First-principles data

formula & space group & functional & remark & V/N [Å³ per atom] & experiment \\
\hline
Hf3Ge2 & P4/mbm & AM05 & - & 18.3 & - \\
strontium hexaferrite (SrM) & - & HSE06+D3 & D3 may have made this false & 10.6 & volume 10.81 Å³/atom (293 K, diffraction) \\
spinel zinc cobaltite & - & GGA-PBE & - & 9.7 & - \\
Ba2ZnWO6 & Fm-3m & GGA-PBEsol & - & 13.2 & volume 13.37 Å³/atom (diffraction) \\
KClO4 & Pnma & r2SCAN+rVV10 & - & 14.3 & volume 14.80 Å³/atom (120 K, diffraction) \\
BaPdI4O12 & P1 & r2SCAN+D4 & - & 16.4 & volume 16.60 Å³/atom (293 K, diffraction) \\
B2 ScAg & Pm-3m & PBE0 & - & 20.2 & volume 19.86 Å³/atom (diffraction) \\
benitoite (TiBaSi3O9) & - & AM05 & - & 13.5 & volume 13.31 Å³/atom (diffraction) \\
chalcopyrite copper indium ditelluride & - & PBE+D3 & - & 29.9 & volume 29.33 Å³/atom (diffraction) \\
caesium hydroxide & Cmc21 & PET-OMat (a learned potential that was trained on PBE), at its own relaxed structure and not DFT's & - & 19.8 & - \\
perovskite KMgF3 & Pm-3m & vdW-DF2 & - & 13.4 & volume 12.70 Å³/atom (diffraction) \\
farringtonite (magnesium orthophosphate) & - & MS2 & - & 12.2 & volume 12.24 Å³/atom (296 K, diffraction) \\
chalcopyrite copper thiogallate & I-42d & optB86b-vdW & - & 18.8 & volume 18.72 Å³/atom (diffraction) \\
dinickel orthosilicate & Fd-3m & r²SCAN & - & 9.3 & volume 9.30 Å³/atom (296 K, diffraction) \\
Ta2NiS5 & Cmcm & HSE06+D3 & - & 18.5 & - \\
alpha-ThSi2-type LaSi2 & I41/amd & GGA-PBEsol & - & 21.0 & - \\